Computed values

Formula; Space group; System; Theory; Remark; Result; expt.
BaCa4Zn; P4/mmm; (110)-oriented surface, slab thickness = 10.8 Å; LDA; doubtful: it includes the strain energy of another functional's geometry; surface energy 0.53 J/m2; -
IrGa4Al; I4/mcm; -; r²SCAN+SOC; -; energy of formation -0.34 eV/atom; -
Cu3AsSe4; P-43m; substitutional Sb impurity at the As site (Sb_As), substitution level 1/8; r²SCAN+SOC; -; density of states within about 0.4 eV of the Fermi level 0.410 states/eV per atom; -
ScNiGa2; Cmcm; -; vdW-DF3-opt1; -; theoretical band gap 0.00 eV; -
GeAs2Te4; R-3m; substitutional Br impurity at the Te site (Br_Te) (6-fold site), substitution level 1/16; r2SCAN; doubtful: it includes the strain energy of another functional's geometry; substitution energy -0.20 eV; -
LaInO3; P21/m; -; PET-OMat-S (machine-learned potential); -; volume 16.8 Å³/atom; LaInO3 (Pnma): volume 13.97 Å³/atom (295 K, diffraction)
AlNbO4; P21212; -; SevenNet-l3i5 (machine-learned potential); -; volume 10.6 Å³/atom; -
Na2TlPS4; I-42m; neutral P-on-Na antisite, 32-atom cell; HSE06; -; "theoretical widest gap near the Fermi level 2.337 eV; theoretical gap between filled and empty levels 2.337 eV"; -
Ru4Pt; P63/mmc; -; HSE06; -; "elastic constant C33 603.6 GPa; elastic constant C44 119.8 GPa; Poisson's ratio (Hill average) 0.304"; -
La2NiPtO6; C2/m; -; r²SCAN+rVV10; not the ground state; largest spin moment on one atom 1.614 μB; -
AgC2N3; Pnma; substitutional Mo impurity at the Ag site (Mo_Ag), substitution level 1/8; PBEsol; doubtful: the cell isn't fully relaxed; "net spin moment of the cell 5 μB; largest spin moment on one atom 2.171 μB"; -
Fe4PdNi7; P-1; (001) surface, 6.1 Å film; r2SCAN; -; "mean distance to the nearest neighbour 2.437 Å; distance between the film's outermost nuclei 4.251 Å; shortest distance between two atoms 2.421 Å"; -
CoCuSn6; R-3; (10-10)-oriented surface, slab thickness = 3.5 Å; HSE06; doubtful: it includes the strain energy of another functional's geometry; surface energy 0.58 J/m2; -
Au3InSnBi; R3; neutral In-on-Bi antisite, 24-atom cell; LDA; -; density of states within about 0.4 eV of the Fermi level 0.422 states/eV per atom; -
Ti2Pt2In; -; (100) film, about 7 Å thick (on the ordered crystal's own axes); HSE06; -; work function 4.11 eV; -
Li2PbS2Se; Cmc21; -; PBEsol; -; mean electron mass 0.69 m_e; -